How well do first-principles methods describe low cristobalite (SiO2)?

Density: calculated: LDA 2.359 g/cm³; GGA-PBEsol 2.247 g/cm³; GGA-PBE 2.165 g/cm³ | lab: 2.3 g/cm³ (low cristobalite, 296 K); 2.26 g/cm³ (cristobalite, X-ray density, phase in fly ash sintered at 1200 C, X-ray diffraction)
C44: calculated: PET-OMAD-S (machine-learned potential) 67.7 GPa; GGA-PBEsol 71.07 GPa | lab: 67.2 GPa (Brillouin scattering)
C13: calculated: GGA-PBEsol -7 GPa; PET-OMAD-S (machine-learned potential) -9.2 GPa | lab: -4.4 GPa (single crystal, Brillouin scattering)
Poisson's ratio: calculated: GGA-PBEsol -0.227; PET-OMAD-S (machine-learned potential) -0.286 | lab: -0.166 (α-cristobalite, 298 K, isotropic aggregate average from single-crystal elastic constants)
C33: calculated: GGA-PBEsol 45.3 GPa; PET-OMAD-S (machine-learned potential) 39.3 GPa | lab: 42.4 GPa (Brillouin scattering)
Lattice constant a: calculated: LDA 4.957 Å; GGA-PBEsol 5.031 Å; GGA-PBE 5.075 Å | lab: 4.978 Å (α-cristobalite); 4.97 Å (α cristobalite)
Formation energy: calculated: r²SCAN -3.015 eV/atom; LDA -3.138 eV/atom; MACE-MPA-0+D3(BJ) (machine-learned potential) -2.992 eV/atom; PBE+D3 -2.688 eV/atom; GGA-PBE -2.695 eV/atom; MACE-MPA-0 (machine-learned potential) -2.982 eV/atom; GGA-PBEsol -2.865 eV/atom | lab: -908.3 kJ/mol, or -3.138 eV/atom (formation enthalpy, 298 K); -216.9 kcal/mol, or -3.135 eV/atom (formation enthalpy, α-cristobalite, 298 K); -909.5 kJ/mol, or -3.142 eV/atom (formation enthalpy, α-cristobalite, 298 K); -906 kJ/mol, or -3.13 eV/atom (formation enthalpy, α-cristobalite, 298 K)
Bulk modulus: calculated: GGA-PBEsol 14.09 GPa; PET-OMAD-S (machine-learned potential) 11.36 GPa | lab: 16.4 GPa (α-cristobalite, 298 K, adiabatic, Voigt-Reuss-Hill average); 11.5 GPa (α-cristobalite (cristobalite I))